PdRhLa$_2$B$_2$N$_2$ in C2, no. 5
functional: PBEsol
remark: doubtful: it relaxed to a cell whose proportions differ from the given one's by over 8%
V/N: 13.9 Å³/atom

In$_4$NP$_2$Sb in P3m1, no. 156, P3m1 atomic arrangement with 30% mixed pairs
functional: HSE06
theoretical energy band gap: 0.00 eV

dilithium oxide in Pnma, no. 62, ε$_{biax}$ = -1.5% in the (100) plane
functional: HSE06
electron band mass: 0.80 mₑ

Al$_4$GaN$_2$P$_3$ in I-4m2, no. 119, under uniaxial strain of +1% in the [001] direction
functional: TM
theoretical energy band gap: 0.00 eV

Zn$_2$Au$_2$Pb$_3$P$_4$ in P-3m1, no. 164, strained +2.4% in shear between [11-20] and [0001]
functional: HSE06
near-Fermi-level density of states (DOS, window half-width ≈ 0.4 eV): 0.145 states/eV per atom

caesium fluoride in Fm-3m, no. 225, at the lattice parameters of TlF
functional: SCAN
reciprocal of the direction-averaged inverse hole effective mass: 1.299 mₑ

MoWSe$_4$ in P-6m2, no. 187, P-6m2 atomic arrangement with 50% mixed pairs
functional: HSE06+D3
relative energy vs. the P-6m2 ordering with 0% heteroatomic pairs: -1.889 meV atom⁻¹

Bi$_3$Al$_3$Pd in I4mm, no. 107
functional: PET-MAD-S 1.6 (machine-learned potential)
V/N: 22.4 Å³/atom

Sc4S3 in Cmmm, +2.25% shear strain between [010] and [100]
functional: PET-MAD-S 1.6 (machine-learned potential)
strain energy: 1.553 meV atom⁻¹
shear stress: 1.137 GPa

In$_2$Pd$_{12}$ZrHf in I4/mmm, no. 139
functional: HSE06
near-Fermi-level density of states (DOS, window half-width ≈ 0.4 eV): 0.197 states/eV per atom

FeRhCaP$_2$ in I-4m2, no. 119
functional: LDA
V/N: 14.3 Å³/atom

RhMnTe in F-43m, no. 216
functional: HSE06
theoretical energy band gap: 0.00 eV

PbSnIn$_2$Au$_8$Sb$_4$ in Cmmm, no. 65, strained +4.5% in shear between [100] and [010]
functional: PBEsol
near-Fermi-level density of states (DOS, window half-width ≈ 0.4 eV): 0.429 states/eV per atom
strain energy: -0.101 meV atom⁻¹
shear stress: -0.015 GPa

CoTa$_7$ in Im-3m, no. 229, at the lattice parameters of V$_7$Co
functional: HISS
theoretical energy band gap: 0.00 eV

Au$_4$Ni$_3$ in I4/mmm, no. 139, FM ordering
functional: r2SCAN
near-Fermi-level density of states (DOS, window half-width ≈ 0.4 eV): 0.899 states/eV per atom
spin polarization around the Fermi energy: -24.81 %
largest on-site spin moment: 0.669 μ_B

CoMn in Pm-3m, no. 221, under uniaxial strain of +4.5% in the [001] direction
functional: r2SCAN
V/N: 11.8 Å³/atom

Li7NbO6 in R3, -1% biaxial strain in the (11-20) plane
functional: r2SCAN
V/N: 9.0 Å³/atom

CoWZrSi$_2$ in I-4m2, no. 119, ε$_{biax}$ = +3% in the (001) plane
functional: r2SCAN
net magnetization: 0.44 Bohr magnetons per atom

SrLaO$_2$Br in I4mm, no. 107
functional: PBEsol
elastic modulus C$_{33}$: 47.70 GPa
elastic modulus C$_{44}$: 0.51 GPa
VRH Poisson's ratio: 0.363

PdCo$_2$Fe$_5$ in I-4m2, no. 119, ε$_{biax}$ = +1% in the (001) plane
functional: PBEsol
a-axis length: 4.035 angstrom
c-axis lattice parameter: 11.56 angstrom
density ρ: 8.888 g/cm^3
mean distance to the closest neighbouring atom: 2.452 angstrom
shortest center-to-vertex distance in the Pd coordination polyhedron: 2.515 angstrom
maximum distance from Pd to its first-shell neighbors: 2.894 angstrom

Ti4CN3 in Cmmm
functional: r2SCAN
maximum distance from Ti to its first-shell neighbors: 2.157 angstrom

Pb4SnSe3Te2 in R3m, -0.75% biaxial strain in the (11-20) plane
functional: PBEsol
strain energy: 1.043 meV atom⁻¹
direction-averaged in-plane stress σ$_{ip}$ (positive for tension): -0.736 GPa

Hg2Al2SeTe3 in C2
functional: MS2
remark: doubtful: it includes the strain energy of another functional's geometry
formation energy: -0.24 eV per atom

Al$_7$NiRh$_2$Ru$_4$ in C2/m, no. 12, external pressure of 12 GPa
functional: HSE06
theoretical energy band gap: 0.00 eV

Ni$_3$Fe in P4/mmm, no. 123, at the lattice parameters of FePt$_3$
functional: r2SCAN
remark: doubtful
near-Fermi-level density of states (DOS, window half-width ≈ 0.4 eV): 1.120 states/eV per atom
spin polarization around the Fermi energy: -27.91 %
largest on-site spin moment: 3.623 μ_B
m$_L$ (most magnetic element): 0.063 μ_B
measured: unstrained Ni3Fe (Pm-3m): ordered moment = 2.75 μB (for Fe, neutron diffraction)

silver(I) phosphide in Pm-3m, no. 221
functional: HISS
bulk elastic modulus: 46 GPa

Ga$_2$CuPSe$_2$ in I-4m2, no. 119, at the lattice parameters of CuIn$_2$PSe$_2$
functional: r2SCAN
theoretical energy band gap: 0.00 eV

ScGeBiTe$_4$, 2D sheet, biaxial in-plane strain ε = +1.5%
functional: PBEsol
reciprocal of the direction-averaged inverse hole effective mass: 0.516 mₑ
strain energy: 2.905 meV atom⁻¹
mean normal membrane stress (tension positive): 1.481 N/m

α-N in Pa-3, at 1 GPa
functional: HSE06+D3
remark: doubtful: the pseudopotential, basis or grid may have caused an error
electron band mass: 1.37 mₑ

MgCrRh2 in P4/mmm
functional: PET-OMat-S (machine-learned potential)
remark: without LO-TO splitting
ω$_{max}$(Γ): 303 cm^-1

Ta2As2P in Cm
functional: r²SCAN+SOC
near-Fermi-level density of states (DOS, window half-width ≈ 0.2 eV): 0.537 states/eV per atom

Zr4Pd5In in P4/mmm
functional: PBEsol
elastic modulus C$_{33}$: 136.9 GPa
elastic modulus C$_{44}$: 37.48 GPa
VRH Poisson's ratio: 0.433